C6H4I2N2O2 (P21/c): theory against experiment

Volume: calculated: r²SCAN+rVV10 14.19 Å³/atom | lab: 14.70 Å³/atom (120 K, diffraction)